Simulation summary

DFT (PBE) gives rhombohedral BaO$_{3}$Ti (space group R3m) a total energy with respect to the C2221 structure of -2.46 meV atom⁻¹. DFT (PBEsol) predicts that Li18Sn5Si3 (space group P3m1) (on the lattice of Li18Si3Ge5) has a density of states N(E) averaged over approximately E$_{F}$ ± 0.4 eV of 0.199 states/eV per atom. DFT (LDA) gives CoMo$_{2}$ (space group Fm-3m) (at 3 GPa) a density of states N(E) averaged over approximately E$_{F}$ ± 0.2 eV of 1.229 states/eV per atom and a mean carrier speed at the Fermi energy of 3.498 10⁵ m/s. DFT (PBEsol) predicts that CdPbTe$_{2}$ (space group P3m1) (remark: doubtful: the cell is unstable against strain in DFT) has a C$_{11}$ of 39.59 GPa, a C$_{12}$ of 22.89 GPa, a C$_{13}$ of 24.02 GPa, a C$_{33}$ of 50.32 GPa and a C$_{44}$ of -12.57 GPa. r2SCAN+SOC predicts that ClTl (space group Fm-3m) has a longitudinal sound velocity v$_{l}$ (polycrystalline) of 2.274 km s⁻¹, an isotropic aggregate V$_{S}$ of 1.058 km s⁻¹ and a θ$_{D}$ from elastic constants of 110.5 K. Experimentally, ClTl (CsCl type, Pm-3m) has a longitudinal speed of sound of 2.276 km/s (300 K, Hill average from single-crystal constants, ultrasonic pulse) and a transverse speed of sound of 1.147 km/s (300 K, Hill average from single-crystal constants, ultrasonic pulse). Experimentally, ClTl (cubic, Pm-3m) has a Debye temperature of 126 K (single crystal). GFN1-xTB (tight binding) predicts that ordered Ge$_{0.75}$Si$_{0.25}$ (space group R-3m) (+1.5% (0001) biaxial strain) has a cell volume per atom of 24 Å³/atom. DFT (PBE) gives Br$_{6}$CsNaPb$_{2}$ (space group P4/mmm) a hole eff. mass (directional harmonic avg.) of 0.147 mₑ. DFT (PBEsol) predicts that ordered Mg$_{0.25}$Zn$_{0.75}$O (space group Amm2) (-1.2% (010) biaxial strain) has a cell volume per atom of 12 Å³/atom. MACE-MPA-0 (machine-learned potential) predicts that HfO$_{7}$RuSr$_{3}$ (space group I4mm) (+1.6% (001) biaxial strain) has a strain energy of 5.226 meV atom⁻¹ and a mean in-plane stress σ$_{∥}$ (positive = tensile) of 3.565 GPa. DFT (PBEsol) predicts that TaSbS5 (space group I4mm) (at 20 GPa) has a density of states N(E) averaged over approximately E$_{F}$ ± 0.2 eV of 0.543 states/eV per atom. MEAM (force field) predicts that FeCoMn2 (space group F-43m) (-2% biaxial strain in the (111) plane) has a cell volume per atom of 11 Å³/atom. BKS (force field) predicts that O$_{2}$Si (space group I4$_{1}$/amd) has a cell volume per atom of 8 Å³/atom. In the lab, O2Si (P3121) shows a volume of 12.56 Å³/atom (diffraction). DFT (PBEsol) predicts that B$_{4}$BaLi$_{8}$O$_{12}$Sr (space group Cmmm) (remark: doubtful: it includes the strain energy of another functional's geometry) has a ΔE$_{f}$ of -2.4 eV atom⁻¹. DFT (PBEsol) gives Cd$_{6}$Se$_{5}$Te (space group P3m1) a G$_{Hill}$ of 12.64 GPa, an aggregate Young's modulus Y (VRH) of 34.94 GPa, a C$_{11}$ of 66.40 GPa, a C$_{12}$ of 45.46 GPa, a C$_{13}$ of 35.76 GPa and a C$_{33}$ of 76.91 GPa. PBE+U gives CoLi$_{5}$Mn$_{2}$O$_{8}$ (space group C2) a cell volume per atom of 8 Å³/atom. rev-vdW-DF2 gives GeO$_{6}$Si$_{2}$ (space group C2) (remark: doubtful: it includes the strain energy of another functional's geometry) a ΔE$_{f}$ of -2.5 eV atom⁻¹. PET-OMat-S (machine-learned potential) gives NaTiAs (space group P4/nmm) (remark: without LO-TO splitting) a top zone-centre optical mode of 291 cm⁻¹. DFT (LDA) gives khatyrkite (Al$_{2}$Cu) (remark: doubtful: it includes the strain energy of another functional's geometry) a ΔE$_{f}$ of -0.2 eV atom⁻¹. Experiment gives it a formation enthalpy of -9.75 kcal/mol (298 K). DFT (PBEsol) gives GeSi$_{5}$ (space group Imm2) (at 6 GPa) a maximum distance from Ge to its first-shell neighbors of 2.352 Å and a relative volume change of -5.718 %. GFN1-xTB (tight binding) predicts that Bi$_{4}$SeTe$_{2}$ (space group R-3m) (-0.8% uniaxial deformation along [1-100]) has a strain energy of 0.162 meV atom⁻¹ and a uniaxial stress (tension positive) of -0.250 GPa. DFT (PBEsol) gives GePt (space group Pnma) (constrained to the NiGe lattice) a density of states N(E) averaged over approximately E$_{F}$ ± 0.2 eV of 0.182 states/eV per atom. DFT (PBE) predicts that ordered Zr$_{0.5}$Ti$_{0.5}$C (space group Pmmn) (remark: doubtful: it includes the strain energy of another functional's geometry) has a ΔE$_{f}$ of -0.8 eV atom⁻¹. DFT (PBE) gives AlGaInN$_{3}$ (space group Cm) (+2.4% (010) biaxial strain) an average electron effective mass of 0.13 mₑ. DFT (PBEsol) predicts that Sn4CGe3 (space group Amm2) has a density of states N(E) averaged over approximately E$_{F}$ ± 0.2 eV of 0.179 states/eV per atom.